{"formula": "Nb2CaO6", "sg": "Pbcn", "xc": "PBE0", "calculated band gap [eV]": 6.25}
{"formula": "Ba2CoWO6", "sg": "Fm-3m", "xc": "RPBE", "energy of formation [eV per atom]": -2.13}
{"formula": "HgTe", "sg": "F-43m", "xc": "BLYP", "TO phonon at Γ [cm⁻¹]": 81.8, "experiment": "zone-centre TO phonon = 14.6 meV (zincblende, 4 K)"}
{"formula": "portlandite CaO2H2", "xc": "r²SCAN", "bulk modulus [GPa]": 38, "experiment": "bulk modulus = 37.8 GPa (powder, static compression)"}
{"formula": "CsCl-type TmCd", "sg": "Pm-3m", "xc": "BLYP", "isotropic shear modulus [GPa]": 23.0, "isotropic Young's modulus [GPa]": 60.5, "isotropic Poisson's ratio": 0.315, "elastic constant C11 [GPa]": 70.4, "elastic constant C12 [GPa]": 46.6, "elastic constant C13 [GPa]": 46.6}
{"formula": "orthorhombic BaBr2", "sg": "Pnma", "case": "geometry from r2SCAN plus rVV10 nonlocal correlation", "xc": "HSE06 with spin-orbit coupling", "calculated least direct gap [eV]": 5.16}
{"formula": "YCo3B2", "sg": "P6/mmm", "xc": "B3LYP", "spin moment of Co [μB]": 0.96}
{"formula": "spinel Sn3N4", "sg": "Fd-3m", "xc": "r2SCAN+rVV10", "cohesive energy [eV per atom]": 4.24}
{"formula": "layered CoLiO2", "sg": "R-3m", "xc": "r2SCANh", "bulk modulus [GPa]": 170, "experiment": "bulk modulus = 149 GPa"}
{"formula": "chalcopyrite GaCuS2", "xc": "revPBE", "bulk modulus [GPa]": 69, "experiment": "bulk modulus = 96 GPa"}
{"formula": "USi2", "sg": "I41/amd", "xc": "revTPSS", "volume [Å³ per atom]": 17.5, "experiment": "volume = 18.14 Å³/atom (diffraction)"}
{"formula": "zircon-type VDyO4", "xc": "revPBE", "elastic constant C33 [GPa]": 283, "elastic constant C44 [GPa]": 43.4, "elastic constant C66 [GPa]": 18.9, "experiment": "C66 = 15 GPa (tetragonal I4_1/amd, 298 K, Brillouin scattering)"}
{"formula": "ZnGdCsTe3", "sg": "Cmcm", "xc": "AM05", "lattice constant a [Å]": 4.397, "lattice constant b [Å]": 17.182, "lattice constant c [Å]": 11.653, "experiment": "a = 4.416, b = 16.715, c = 11.699 Å (153 K, X-ray diffraction, on the paper's own axes)"}
{"formula": "Zn2GeO4", "sg": "R-3", "xc": "SCAN", "volume [Å³ per atom]": 13.3, "experiment": "volume = 13.41 Å³/atom (diffraction)"}
{"formula": "ferberite (WFeO4)", "sg": "P2/c", "xc": "r2SCAN0", "lattice constant a [Å]": 4.730, "lattice constant b [Å]": 5.687, "lattice constant c [Å]": 4.943, "cell angle β [degrees]": 89.77, "experiment": "a = 4.725, b = 5.696, c = 4.95 Å (neutron powder diffraction, on the paper's own axes)"}
{"formula": "double perovskite NbInCa2O6", "xc": "B3LYP", "remark": "of the electrons alone, at long wavelengths", "refractive index": 2.04, "birefringence": 0.0218}